[PET-OMat-S (machine-learned potential)] CdZnNbVO7 in P1, No. 1 (remark: doubtful: the cell and its end members may not have kept one structure): mixing enthalpy with respect to C2 CdZnV2O7 and C2 CdZnNb2O7 = -7.123 meV/atom
[HSE06] wurtzite InN: theoretical E_g^dir = 0.755 eV [expt.: band gap 0.67 eV]
[LDA] FePd in R-3m, No. 166, (11-20)-oriented surface, 4.0-Å-thick slab (remark: doubtful: it includes the strain energy of another functional's geometry): surface energy = 2.4 J m⁻²
[PBE] Zn2SSe in P-4m2: atomic volume = 22 Å^3/atom
[optB88-vdW] TaMoSe4 in Cm, No. 8, nanosheet, 2L: DOS within ~0.2 eV of E_F = 0.595 states/eV per atom
[PBE] Na3ClI2 in P-3m1, No. 164, neutral Cl-site vacancy (V(Cl)), 24-atom simulation cell (remark: doubtful: the moment doesn't fit the electron count, so bands are partly filled on this k-mesh): total spin moment m_s of the cell = 0.889 Bohr magnetons, largest on-site spin moment = 0.010 Bohr magnetons
[PBE0@PBE] zinc-blende AlAs in F-43m: theoretical E_g^dir = 3.182 eV [expt.: smallest direct gap 3.13 eV (Γ point)]
[LDA] W2S3Se in Pm, sheet, 2 layers (remark: doubtful): conduction band minimum below the vacuum level = 4.0 eV
[PET-OMat-S (machine-learned potential)] 3R-AgInO2, (11-20)-oriented surface, 8.2-Å-thick slab: surface energy = 0.8 J m⁻²
[r²SCAN+rVV10] SnBiSbTe4 in R-3m, No. 166: hole effective mass (harmonic mean over directions) = 0.150 m_e
[HSE06@PBE] polar orthorhombic HfO2 in Pca2_1, No. 29, (100)-oriented surface, 7.9-Å-thick slab: conduction band minimum below the vacuum level = 2.4 eV [expt.: HfO2 (phase not stated): electron affinity 2.7 eV]
[PBEsol] NbWGe2Si2 in C2/m, No. 12, (100)-oriented surface, 8.1-Å-thick slab: WF = 4.3 eV
[GLLB-SC] SiCO4 in P1, No. 1, Ge on the C site (Ge(C)) (site 1 of 2), 1-in-4 replacement: theoretical maximum gap around the Fermi energy = 8.629 eV, theoretical electronic gap between occupied and empty levels = 8.629 eV
[PBE] ordered PbS0.8Te0.2 in I4/m, No. 87, (110)-oriented surface, 13.4-Å-thick slab: IP = 4.3 eV
[PBEsol] 2H-CuAlO2 in P6_3/mmc, No. 194: formation energy = -2.1 eV/atom
[PBE] face-centered cubic Co, (311)-oriented surface, 13.8-Å-thick slab (remark: doubtful): D(E_F) = 1.163 states/eV per atom
[PBEsol] β-Sn3N4, (0001)-oriented surface, 6.9-Å-thick slab: theoretical E_g^dir = 0.237 eV [expt.: bulk Sn3N4 (γ, spinel, Fd-3m): band gap 1.55 eV]
[revPBE] TaSnTe4 in P2/m, No. 10, nanosheet, 1L (remark: doubtful: it includes the strain energy of another functional's geometry): formation energy = -0.2 eV/atom
[PBEsol] ordered PbSe0.5Te0.5 in R-3m, No. 166, (11-20)-oriented surface, 8.9-Å-thick slab: IP = 4.8 eV
[HSE06@PBE] In2AlPAs2 in Imm2, No. 44: theoretical E_g^dir = 1.256 eV
[rev-vdW-DF2] SrAl2Ga2 in I4/mmm, No. 139 (remark: doubtful: it includes the strain energy of another functional's geometry): mixing enthalpy with respect to I4/mmm SrAl4 and I4/mmm SrGa4 = -41.84 meV/atom
[r2SCAN] β-GaSe, nanosheet, 3L: conduction band minimum below the vacuum level = 3.8 eV [expt.: GaSe (phase not stated): electron affinity 3.35 eV]
[LDA] CsCl in Pm-3m, No. 221, (110)-oriented surface, 16.8-Å-thick slab: surface energy = 0.2 J m⁻²
[r²SCAN+SOC] ordered Hf0.25Zr0.75C in Pm-3m, No. 221, vanadium on the Zr site, 1-in-12 replacement: DOS within ~0.4 eV of E_F = 0.170 states/eV per atom
[PBEsol] NbPS in Immm, No. 71: DOS within ~0.2 eV of E_F = 0.602 states/eV per atom
[LDA] MoSiC2 in P6_3mc, No. 186, (11-20)-oriented surface, 4.6-Å-thick slab: WF = 4.9 eV
[PET-OMat-S (machine-learned potential)] CdCl2 in Pnnm: atomic volume = 26 Å^3/atom [expt.: CdCl2 (R-3m): volume 24.94 Å³/atom (diffraction)]
[PBEsol] beta-Nb2N, Ta on the Nb site (Ta(Nb)), 1-in-18 replacement: DOS within ~0.4 eV of E_F = 0.414 states/eV per atom
[MACE-MPA-0+D3(BJ) (machine-learned potential)] wurtzite ZnTe in P6_3mc, No. 186, (11-20)-oriented surface, 4.3-Å-thick slab: surface energy = 0.4 J m⁻² [expt.: ZnTe (F-43m): surface energy 0.56 J/m² ((110) face, fracture energy, fracture experiments)]
[PBEsol] NiCrO4 in Cmcm, No. 63, Nb on the Cr site (Nb(Cr)), doped with 16.7% niobium: unit-cell edge length a = 5.476 angstrom, b lattice parameter = 8.113 angstrom, length of lattice vector c = 6.055 angstrom, mean dopant–neighbour distance over the 4 closest atoms = 1.845 angstrom, atomic volume change ΔΩ/Ω_0 = 1.155 %
[PBE] diamond cubic Si, (111)-oriented surface, 12.6-Å-thick slab passivated with hydrogen: theoretical E_g^dir = 1.651 eV [expt.: bulk Si (Fd-3m): smallest direct gap 3.4 eV (300 K)]
[MACE-MPA-0 (machine-learned potential)] InAl2P2As in P3m1, No. 156, Ge on the P site (Ge(P)) (next to 4 Al), 1-in-8 replacement: substitution energy = 1.6 eV